Computed values

rhombohedral bismuth iodide was studied in HSE06+D3, where its calculated band gap equals 3.03 eV. When BiI3 (R-3) is measured, the optical gap is 1.68 eV (UV-Vis).

AlV4 in I4/mmm was studied in r2SCAN meta-GGA, where its density equals 5.44 g/cm³, its cohesive energy equals 4.62 eV/atom and its states at Fermi level equals 0.74 per eV per atom.

TaNiAs2 in Pnma was studied in r2SCAN meta-GGA, where its volume equals 15.4 Å³ per atom.

Co2OsPd2 in P63/mmc was studied in r2SCAN meta-GGA, where its formation energy equals 0.09 eV per atom.